Simulation summary

| formula | symmetry | case | observed | functional | remark | theoretical band gap [eV] |
|---|---|---|---|---|---|---|
| monoclinic ordered Hg$_{0.5}$Zn$_{0.5}$Se$_{0.5}$S$_{0.5}$ | Cc | +2.4% axial strain along [010] at fixed cross-section | - | WC | doubtful: the gap is so narrow that the bands may be crossed or inverted | 0.09 |
| cubic ZnMnIn$_{2}$F$_{6}$ | Fm$\bar{3}$m | biaxially strained by +1% in the (110) plane | - | OFR2 | - | 1.87 |
| orthorhombic AlInNSb | P222$_{1}$ | - | - | HSE06 hybrid DFT | doubtful: it relaxed to a cell whose proportions differ from the given one's by over 8% | 0.00 |
| hexagonal TeO$_{3}$ | P6$_{3}$22 | - | TeO3 (R-3c): band gap = 3.1 eV (reanalysis of a published diffuse reflectance spectrum) | HSE06 hybrid DFT | - | 1.84 |
| wolframite-type TaGaO$_{4}$ | P2/c | - | band gap = 4.61 eV (powder, diffuse reflectance) | GW (G0W0 from HSE06) | - | 5.81 |
| orthorhombic Na$_{3}$Br$_{2}$Cl | Cmcm | - | - | DD-r2SCANH | - | 7.60 |
| orthorhombic ZnSiO$_{3}$ | Amm2 | - | - | DD-r2SCANH | - | 7.09 |
| Cd2HgSeTeS | C2, #5 | - | - | rVV10 | - | 0.00 |